DFT (PBEsol) run on Hg4SiGe3S4 (Cm) finished: average bond length from Si to its 3 closest atoms = 2.309 Å
PBEsol+DMFT run on Y₂RuCo intermetallic (Fm3̄m), (110) surface, film thickness 9.4 Å finished: largest long-lived d-shell local moment in the paramagnetic state = 0.925 Bohr magnetons, largest instantaneous d-shell magnetic moment = 1.578 Bohr magnetons, quasiparticle mass enhancement factor m*/m_b = 1.848
HSE06 hybrid DFT run on strontium calcium oxide SrCa₄O₅ (C2/m), (010) surface, film thickness 5.1 Å finished: ionization potential (IP) = 3.94 eV
r2SCAN meta-GGA run on TaFe intermetallic (Pm3̄m), neutral Fe antisite on the Ta site (Fe_Ta), 32-atom simulation cell finished: mean radial displacement of the defect's first coordination shell (positive outward) = -0.024 Å, largest displacement of a host atom = 0.048 Å
PET-OMAD-S (machine-learned potential) run on Pt7Ag4 (C2/m) finished: frequency of the lowest Γ-point optical mode (negative values denote imaginary frequencies) = 54.65 cm⁻¹
HSE06 hybrid DFT run on LaCo₂BP (I4mm), neutral Co-site vacancy (V_Co), 25-site supercell, all Δμ = 0 relative to the elemental phases (remark: doubtful: it includes the strain energy of another functional's geometry) finished: E_f = 1.98 eV
r²SCAN+D3(BJ) run on molybdenum rhenium tin sulfide MoReSn₂S₈ (P6̄m2), Bi atom occupying a Mo lattice site (Bi_Mo), 1 out of 4 finished: average distance from the dopant site to its 6 nearest neighbors = 2.676 Å, volume change per atom = 2.305 %
r2SCAN meta-GGA run on indium gallium aluminum phosphide In₄Ga₃AlP₈ (Pm), neutral Ga antisite on the P site (Ga_P) (site 6 of 8), 32-atom simulation cell finished: calculated widest band gap in the vicinity of the Fermi level = 0.536 eV, calculated energy gap between occupied and unoccupied states = 0.000 eV
HSE06 hybrid DFT run on Ag2ClF2 (Fddd) finished: density of states within about 0.4 eV of the Fermi energy = 0.392 states/eV per atom
HISS run on AgAl₃P₂Te₂ (P4̄m2) finished: conduction-band effective mass = 0.40 m0
PBEsol+D3 run on Cs2MgI4 (I4/mmm), (100) surface, 11.6 Å film finished: EA = 2.54 eV
HSE06 hybrid DFT run on PdPtNi3 (Pm) (remark: doubtful: the cells may be in different spin or electronic states, so their differences needn't come from the stated change) finished: total magnetic moment per atom = 0.74 μB/atom
r²SCAN+rVV10 run on α-GeSe (Pnma) finished: volume per atom = 23.7 Å3/atom; vs measured: volume 22.57 Å³/atom (diffraction)
r2SCAN meta-GGA run on hafnium carbide Hf₃C₂ (R3̄m), (112̄0) surface, film thickness 8.2 Å finished: work function φ = 3.24 eV
MACE-MPA-0+D3(BJ) (machine-learned potential) run on CsRbK₄O₂Cl₂ (P4/m) finished: volume per atom = 28.6 Å3/atom
rev-vdW-DF2 run on CaSnGeP₂ (R3m) finished: volume per atom = 22.7 Å3/atom
HSE06 hybrid DFT run on La₃Ag₂Zn intermetallic (P4/mmm), (110) surface, film thickness 10.6 Å finished: density of states within about 0.2 eV of the Fermi energy = 0.829 states/eV per atom
DFT (PBEsol) run on silver tin manganese telluride AgSnMnTe₃ (P2₁/m), (010) surface, film thickness 8.1 Å finished: total magnetic moment per atom = 0.67 μB/atom
DFT (PBEsol) run on MgTi2Rh3 (P4/mmm) finished: density of states within about 0.4 eV of the Fermi energy = 0.764 states/eV per atom
optB88-vdW run on ScAuZnIn intermetallic (F4̄3m), (110) surface, film thickness 4.7 Å finished: work function φ = 4.40 eV
DFT (PBEsol) run on magnesium aluminium oxide spinel (Fd3̄m), Sn atom occupying a Mg lattice site (Sn_Mg), 1 out of 8 (remark: doubtful: two programs disagree under PBEsol) finished: substitution energy E_sub = 5.87 eV
DFT (PBEsol) run on Zn₃Al₂Si₃N₈ (Pm), O atom occupying a N lattice site (O_N) (site 6 of 8), 1 out of 16 finished: substitution energy E_sub = -0.84 eV
DFT (PBEsol) run on CoPt₈ intermetallic (I4/mmm) finished: transverse wave speed c_T in a polycrystalline solid = 2.148 km s⁻¹, Debye temperature from elastic constants = 293.9 K
r²SCAN+rVV10 run on elpasolite-type K2LiFeF6 (Fm-3m) finished: largest on-site spin moment = 4.159 Bohr magnetons